DFT results

PBE+D3(BJ) gives a sheet of O1-cobalt(IV) oxide (2 layers) a work function Φ of 7.65 eV.

r²SCAN gives the (010) surface of Ta2WMoSi8 (space group Cmm2) (4.0 Å film) a work function Φ of 4.50 eV.

GGA-PBEsol predicts that the (11-20) surface of CdSnSb2 (space group P3m1) (6.9 Å film) has a work function Φ of 4.88 eV.

LDA predicts that a sheet of 2H graphite (carbon) (1 layer) (remark: doubtful) has a work function Φ of 4.48 eV. Experimentally, C (graphene, P63/mmc) has a work function of 4.5 eV (monolayer, UPS).

GGA-PBE gives a (100) film of VO2 (vanadium(IV) oxide) (about 9 Å thick) a work function Φ of 5.75 eV.

PBE+D3(BJ) gives a sheet of SnCuO2 (space group P4mm) (1 layer) a work function Φ of 5.09 eV.

GGA-PBE gives the Ni2GeSi (100) surface (space group Pmn2_1) (5.1 Å film) a work function Φ of 4.52 eV.

GGA-PBEsol predicts that the HfZrTi2N2 (100) surface (space group Cmmm) (10.4 Å film) has a work function Φ of 3.63 eV.

r²SCAN gives the Pb3Sn (0001) surface (space group P6_3/mmc) (8.5 Å film) a work function Φ of 3.89 eV.

LDA predicts that a (110) film of LaAu (about 10 Å thick, with Y for the outermost La) has a work function Φ of 3.53 eV.

BLYP predicts that the orthorhombic platinum monosilicide (001) surface (space group Pnma) (8.9 Å film) has a work function Φ of 4.35 eV. In experiments on PtSi (Pnma), the work function is 5.4 eV (approximate mid-value of reported values).

GGA-PBE gives the TiWSi4 (110) surface (space group F222) (6.1 Å film) a work function Φ of 4.27 eV.